Computed values

At the vdW-DF3-opt1 level, the lanthanum osmium germanide LaOsGe3 (I4mm, No. 107) shows a formation enthalpy of -0.54 eV/atom. At the LDA level, ordered Mg0.25Cd0.75Te0.75Se0.25 (Pm, No. 6) shows a conduction-band effective mass of 0.08 m_e. According to HSE12s, the zirconium tungsten silicide ZrWSi (P-62m, No. 189) has a near-Fermi-level density of states (DOS, window half-width ≈ 0.2 eV) of 0.820 states/eV per atom. According to GGA-PBEsol, Fe2Co (P-3m1) (-1.5% biaxial strain in the (0001) plane) has a lowest zone-centre optic mode frequency (negative when imaginary) of 218.4 cm⁻¹. According to GGA-PBEsol, CdZnS2 (Pmc21) has a V/N of 21.8 Å³/atom. According to PET-MAD-S 1.6 (machine-learned potential), rhombohedral Al4C3 (-2% (10-10) biaxial strain) has a V/N of 11.2 Å³/atom. In the lab, unstrained Al4C3 (R-3m) shows a volume of 11.42 Å³/atom (diffraction). According to r2SCAN+SOC, ordered LuCuSTe0.5Se0.5 (Cm, No. 8) has a formation enthalpy of -1.35 eV/atom. According to HSE03, intermetallic VAu4 (I4/mmm, No. 139) (-3% (001) biaxial strain) has a V/N of 16.4 Å³/atom. At the HSE level, HfCuGa (P-6m2) shows a computed E_g of 0.00 eV. At the AM05 level, W4V2CN (P-3m1, No. 164) shows a near-Fermi-level density of states (DOS, window half-width ≈ 0.2 eV) of 0.777 states/eV per atom. At the PET-OMAD-S (machine-learned potential) level, intermetallic Ta4V3 (P6/mmm, No. 191) shows a bulk modulus of 178 GPa. According to PET-OMAD-S (machine-learned potential), half-Heusler LiCdP has a longitudinal sound velocity v_l (polycrystalline) of 4.873 km/s, a speed of sound (shear waves, polycrystal) of 2.834 km/s and a θ_D from the mean sound velocity of 354.9 K.